Calculated properties

With DFT (PBEsol), we obtain for MgIr₂O₆ (P4₂/mnm) a volume of 10.6 Å³ per atom.
Calculations on Mg₄PdZn₂ (R3̄m) with MACE-MPA-0 (machine-learned potential) yield a volume of 18.8 Å³ per atom.
With MACE-MPA-0 (machine-learned potential), we obtain for Ga₂AlAs₃ (Cmc2₁) (Cmc21-type order, 33% pairs of dissimilar atoms) a volume of 23.6 Å³ per atom.
Calculations on reidite (ZrSiO4) (I41/a) (at 16 GPa) with r2SCAN meta-GGA yield a volume of 9.3 Å³ per atom. Experiment gives ZrSiO4 (I41/a) at ambient pressure a volume of 10.09 Å³/atom (diffraction).
With r2SCAN meta-GGA, we obtain for La₅TlSe₄ (I4/m) a volume of 29.9 Å³ per atom.
With rVV10, we obtain for TaNbVWTe₈ (Cm) (ε_biax = +4.5% in the (100) plane) a volume of 28.7 Å³ per atom.
Calculations on CoPtPd₂ (I4̄m2) with DFT (PBEsol) yield a volume of 13.8 Å³ per atom.
Calculations on BaCaAsH (P63mc) with MACE-MPA-0 (machine-learned potential) yield a volume of 28.6 Å³ per atom.
With BEEF-vdW, we obtain for SbAsTe₃ (C2/m) a volume of 32.8 Å³ per atom.
With HSEsol, we obtain for Y₃Ru₂Zn₄ (C2/m) (ε_biax = +3% in the (001) plane) a volume of 19.4 Å³ per atom.
Calculations on Nb₃Mn₂Ag (P4/mmm) with HSE06 hybrid DFT yield a volume of 15.4 Å³ per atom.
With r2SCAN meta-GGA, we obtain for AuAgSn4 (C2/m) a volume of 24.4 Å³ per atom.
Calculations on Ir₃WO₈ (Immm) with r2SCAN+rVV10 yield a volume of 10.8 Å³ per atom.
With r2SCAN meta-GGA, we obtain for β-RbCuC₂ a volume of 24.9 Å³ per atom. Experiment gives it a volume of 24.47 Å³/atom (diffraction).
Calculations on LuNb₂Al₄ (I4/mmm) with DFT (PBEsol) yield a volume of 17.9 Å³ per atom.
With mBEEF, we obtain for CsTaCl₆ (C2/m) a volume of 34.2 Å³ per atom.